When In3Al4As4Bi3 (space group R3m) (at 4 GPa) is calculated with HSE06, the theoretical band gap is 0.0 eV.
We ran GGA-PBEsol on HfPd6Al (space group Amm2) and found that its volume is 15 Å³/atom.
As measured, CuAsS (Pnma) has a volume of 19.37 Å³/atom (diffraction). When CuAsS (space group Pbcn) is calculated with PET-OMat-S (machine-learned potential), the volume is 20 Å³/atom.
When Fe3Pd5 (space group P4/mmm) (-1.6% uniaxial strain along [100]) is calculated with GGA-PBEsol, the lattice constant c is 15.00 Å, the density is 10.79 g/cm³, the mean distance to the nearest neighbour is 2.614 Å, the shortest distance from Fe to its first shell of neighbours is 2.609 Å, the longest distance from Fe to its first shell of neighbours is 2.700 Å and the mean transverse strain is 0.464 %.
When Ca2Ti2As2OCl2 (space group I4/mmm) is calculated with HSEsol, the net magnetic moment is 0.2 μB/atom.
When Cs2AgCuBr6 (space group I4/mmm) (+3% biaxial strain in the (001) plane, other dimensions held) is calculated with MN12-SX, the theoretical smallest direct gap is 0.719 eV.
When LaPt4In (space group Cmmm) is calculated with GGA-PBEsol, the volume is 19 Å³/atom.
When MoNi7 (space group Fm-3m) is calculated with r²SCAN, the lattice constant a is 7.082 Å, the density is 9.478 g/cm³, the mean distance to the nearest neighbour is 2.504 Å, the shortest distance from Mo to its first shell of neighbours is 2.504 Å and the longest distance from Mo to its first shell of neighbours is 2.504 Å.
We ran r²SCAN+rVV10 on MgSn2Cl6 (space group C2/m) and found that its volume is 27 Å³/atom.
When Pt7Cu (space group Fm-3m) (+2% uniaxial strain along [111]) is calculated with LAK, the density of states within about 0.2 eV of the Fermi level is 1.193 states/eV per atom.
When KAg2PCl6 (space group R3) is calculated with SevenNet-0+D3(BJ) (machine-learned potential) (remark: doubtful: it relaxed to a cell whose proportions differ from the given one's by over 8%), the elastic constant C44 is 0.71 GPa and the Poisson's ratio (Hill average) is 0.410.
When Cu3NiSe2S2 (space group Cmm2) is calculated with HSE06, the volume is 21 Å³/atom.